Computed values

Q: What does DFT-PBEsol give for Be3Pd2Fe (space group No. 123)?
A: The volume is 10 Å³/atom.

Task: estimate the DFT-r2SCAN result for Na2RuF6 (space group P42/mnm) (remark: the magnetic order is undecided).
Answer: magnetic moment 0.0 μB/atom

Q: What does DFT-r2SCAN give for AlYSr2O5 (space group No. 46)?
A: The volume is 14 Å³/atom.

Task: estimate the DFT-r2SCAN result for Ni3CaSe4 (space group No. 14).
Answer: largest atomic moment 0.50 μB, magnetisation 0.00 T and size of the spin polarisation at Fermi level 6 %

Task: estimate the r2SCAN+rVV10 result for Fe8NbZr2Sc (space group No. 156).
Answer: largest atomic moment 2.58 μB, magnetisation 0.98 T and size of the spin polarisation at Fermi level 15 %

Q: What does DFT-r2SCAN give for Mo2VN4 (space group No. 18)?
A: The largest atomic moment is 0.70 μB, the magnetisation is 0.00 T and the lead of parallel spins over the best other order is -71.5 meV per magnetic atom.

Q: What does DFT-r2SCAN give for a Ba2Ge(100) slab (space group No. 62)?
A: The surface energy is 0.5 J/m2.

Q: What does DFT-r2SCAN give for a MgCa2S3(001) slab (space group No. 62)?
A: The surface energy is 0.6 J/m2.

Task: estimate the r2SCAN+rVV10 result for Sn2ZnSb2 (space group No. 22).
Answer: density 5.70 g/cm³, energy above competing phases 5 meV/atom, cohesive energy 2.90 eV/atom and states at Fermi level 0.01 per eV per atom

Task: estimate the DFT-r2SCAN result for AuAl (space group Pnma).
Answer: top edge of the filled d states -4.42 eV

Q: What does DFT-HSE06 give for Au2Fe2CuF14 (space group No. 2)?
A: The theoretical band gap is 3.3 eV.

Task: estimate the G0W0@r2SCAN result for Mn8Ti3Sc (space group No. 160) (start: r²SCAN).
Answer: quasiparticle weight Z at the Fermi level by G0W0 from r2SCAN 0.64, narrowing of the bands at the Fermi level by G0W0 from r2SCAN 4 % and occupied bandwidth by G0W0 from r2SCAN 7.88 eV

Q: What does DFT-r2SCAN give for Ca7LaCo8N8 (space group P-4m2)?
A: The largest atomic moment is 1.38 μB, the magnetisation is 0.00 T, the size of the spin polarisation at Fermi level is 0.00 % and the lead of parallel spins over the best other order is -186 meV per magnetic atom.

Task: estimate the r2SCAN+rVV10 result for La2SnS (space group R-3m).
Answer: volume 30 Å³/atom

Q: What does r2SCAN+U give for InFeMgO4 (space group No. 160)?
A: The volume is 12 Å³/atom.

Q: What does DFT-r2SCAN give for GdS2 (gadolinium disulfide) (space group No. 14)?
A: The volume is 21 Å³/atom.

Task: estimate the DFT-r2SCAN result for the (120) surface of SrO2 (space group I4/m).
Answer: surface energy 0.4 J/m2

Task: estimate the r2SCAN+rVV10 result for NbFe2Sb (space group No. 115).
Answer: density 8.68 g/cm³, energy above competing phases 73 meV/atom, cohesive energy 4.98 eV/atom and states at Fermi level 0.26 per eV per atom

Task: estimate the DFT-r2SCAN result for MoBa2N2 (space group No. 18).
Answer: volume 28 Å³/atom

Q: What does r2SCAN+U give for MnFe2O4 (space group Cmcm)?
A: The formation energy is -1.7 eV/atom.
As measured, MnFe2O4 (spinel, Fd-3m) has a formation enthalpy of -292.8 kcal/mol (298 K, galvanic cell EMF).

Q: What does DFT-r2SCAN give for MnTe2 (space group Pnnm)?
A: The largest atomic moment is 4.34 μB, the magnetisation is 0.00 T, the size of the spin polarisation at Fermi level is 0.00 % and the lead of parallel spins over the best other order is -103.6 meV per magnetic atom.
In experiments on MnTe2 (Pa-3), the ordered moment is 4.28 μB (for Mn, at 4 K).

Q: What does DFT-r2SCAN give for Sc3Ge2 (space group P4/mbm)?
A: The formation energy is -0.8 eV/atom.

Task: estimate the DFT-r2SCAN result for MoZn2O5 (space group No. 58).
Answer: magnetic moment 0.0 μB/atom

Q: What does DFT-r2SCAN give for SnCoSi2 (space group No. 123)?
A: The density is 5.87 g/cm³, the energy above competing phases is 355 meV/atom, the cohesive energy is 4.28 eV/atom and the states at Fermi level is 0.41 per eV per atom.

Task: estimate the DFT-r2SCAN result for a WVCaSrO6(001) slab (space group No. 2).
Answer: surface energy 1.5 J/m2

Q: What does DFT-r2SCAN give for Ti4Fe4La8GeAsP2N12 (space group No. 6)?
A: The formation energy is -1.5 eV/atom.

Task: estimate the r2SCAN+U result for GaBiCaO4 (space group No. 61) (treated as non-magnetic).
Answer: formation energy -2.3 eV/atom

Q: What does DFT-r2SCAN give for LiHf2O6B (space group No. 14)?
A: The volume is 11 Å³/atom.

Q: What does r2SCAN+rVV10 give for CdFe2S4 (space group I-42m)?
A: The theoretical band gap is 0.7 eV.

Q: What does DFT-r2SCAN give for Fe6MoTi2 (space group No. 156)?
A: The formation energy is -0.1 eV/atom.

Q: What does DFT-r2SCAN give for Ge2Si (space group No. 164)?
A: The magnetic moment is 0.0 μB/atom.

Task: estimate the G0W0@r2SCAN result for Tl6SeS2 (space group No. 157) (start: r²SCAN).
Answer: least direct gap by G0W0 from r2SCAN 1.69 eV and excess of the least direct gap over the band gap by G0W0 from r2SCAN 0.18 eV